First-principles data

PBEsol run on Sc3Ti5N8 (R-3m), -2% uniaxial strain along [1-100] finished: volume = 9.8 Å³/atom
PET-MAD-S 1.6 (machine-learned potential) run on Cu4Al4Se7S (Imm2) finished: volume = 21.1 Å³/atom
PBEsol run on orthorhombic GeSi5 (C222, orthorhombic), +1.5% (001) biaxial strain finished: calculated band gap = 0.23 eV
PBEsol run on monoclinic K6Fe2O5 (Cm, monoclinic), uniaxially strained by +1.6% along [001] finished: volume = 19.6 Å³/atom
HSE06 run on monoclinic SrCaPd2Al4Si2 (C2, monoclinic), +2.4% biaxial strain in (100), no Poisson relaxation finished: density of states within about 0.2 eV of the Fermi level = 0.227 states/eV per atom, energy relative to the unstrained cell = 13.29 meV/atom, mean in-plane stress, positive in tension = 4.325 GPa
optB88-vdW run on tetragonal FePt6Ni (P4/mmm, tetragonal), +4.5% (001) biaxial strain finished: net magnetic moment = 0.14 μB/atom
MS-B86bl run on CsCl-type RhIn (Pm-3m) finished: density of states within about 0.2 eV of the Fermi level = 0.603 states/eV per atom, mean Fermi velocity = 3.706 10⁵ m/s
HISS run on SrPtSn2Ge (I4mm) finished: bulk modulus = 79 GPa
MS-B86bl run on monoclinic La8Cu2Ag (C2/m, monoclinic), -0.8% (010) biaxial strain finished: density of states within about 0.4 eV of the Fermi level = 1.056 states/eV per atom
WC run on PdIn (Pm-3m), +3% biaxial strain in the (111) plane, other dimensions held finished: density of states within about 0.2 eV of the Fermi level = 0.399 states/eV per atom, mean Fermi velocity = 8.987 10⁵ m/s
HSE06 run on V2Al (Cmcm) finished: density of states within about 0.2 eV of the Fermi level = 0.550 states/eV per atom, energy relative to the I4/mmm structure = 33.58 meV/atom
SCAN run on monoclinic CaAl2SiO6 (Cc, monoclinic) (remark: doubtful: it includes the strain energy of another functional's geometry) finished: formation energy = -3.35 eV/atom; vs measured: CaAl2SiO6 (pyroxene, C2/c): formation enthalpy -3293.2 kJ/mol (298 K)
rVV10 run on tetragonal La2Ni4Al3Si (P-4m2, tetragonal), in the unit cell of La2Pd4Al3Si finished: calculated band gap = 0.00 eV
PBEsol run on monoclinic Co2Pt2Ni3 (C2/m, monoclinic) finished: formation energy = -0.06 eV/atom
SG4 run on La2NOCl (P3m1) finished: lowest optical phonon at the zone centre (negative if imaginary) = 108.0 cm⁻¹
LDA run on monoclinic PdPt4 (C2/m, monoclinic), uniaxially strained by +0.5% along [010] finished: density of states within about 0.2 eV of the Fermi level = 1.903 states/eV per atom
vdW-DF2 run on orthorhombic CF4 (Fdd2, orthorhombic) finished: calculated smallest direct gap = 8.845 eV
GFN1-xTB (tight binding) run on orthorhombic Ir7Pt (Fmm2, orthorhombic), uniaxially strained by -1.5% along [001] finished: energy relative to the unstrained cell = 2.812 meV/atom, uniaxial stress, positive in tension = -4.225 GPa
r²SCAN run on antifluorite Li2S finished: volume = 15.5 Å³/atom; vs measured: volume 15.62 Å³/atom (diffraction)
PBEsol run on triclinic NiAsO2 (P1, triclinic), ferromagnetic (remark: doubtful) finished: formation energy = -0.79 eV/atom
optB88-vdW run on trigonal Sn5Ge10Pb (P3m1, trigonal), +1% (0001) biaxial strain finished: calculated band gap = 0.00 eV
MS-B86bl run on Cs2AgSbCl6 double perovskite (Fm-3m, cubic) finished: calculated band gap = 1.58 eV
r²SCAN run on monoclinic MgCu2SiS2Se2 (C2, monoclinic) finished: mean electron effective mass = 0.22 m_e
PET-MAD-S 1.6 (machine-learned potential) run on rhombohedral ZrTi6Sn4 (R-3m, rhombohedral) finished: shear modulus (Hill average) = 26.46 GPa, Young's modulus (Hill average) = 73.38 GPa, elastic constant C11 = 168.2 GPa, elastic constant C12 = 88.24 GPa, elastic constant C13 = 53.53 GPa, elastic constant C33 = 248.8 GPa
r²SCAN run on CaPbAg4Ge2S8 (P222) finished: mean electron effective mass = 0.35 m_e
HSE06 run on tetragonal Au2Mn (I4/mmm, tetragonal) finished: density of states within about 0.2 eV of the Fermi level = 0.298 states/eV per atom, spin polarisation near the Fermi level = -21.38 %, largest spin moment on one atom = 4.404 μB; vs measured: ordered moment 3.6 μB (powder, for Mn, 0 K, neutron diffraction)
PET-OMat-S (machine-learned potential) run on trigonal ScInAl2N4 (P3m1, trigonal) finished: shear modulus (Hill average) = 74.52 GPa, Young's modulus (Hill average) = 192.1 GPa, elastic constant C11 = 255.3 GPa, elastic constant C12 = 98.65 GPa, elastic constant C13 = 97.23 GPa, elastic constant C33 = 269.7 GPa
WC run on Pd2Pt7AuAg (Cm), +1% biaxial strain in the (010) plane finished: density of states within about 0.4 eV of the Fermi level = 1.312 states/eV per atom
LDA run on tetragonal CoNi2Pb (P4/mmm, tetragonal) finished: net magnetic moment = 0.27 μB/atom
HSE06 run on monoclinic Ag2HgSiSe3Te (Cm, monoclinic), +1.5% biaxial strain in (010), no Poisson relaxation finished: mean distance to the nearest neighbour = 2.483 Å, shortest distance from Se to its first shell of neighbours = 2.297 Å, longest distance from Se to its first shell of neighbours = 2.785 Å
HSE06 run on AuGa3As2Se2 (P-4m2) finished: calculated band gap = 0.36 eV
PET-OMAD-S (machine-learned potential) run on orthorhombic V3PbC (Cmcm, orthorhombic) finished: volume = 14.0 Å³/atom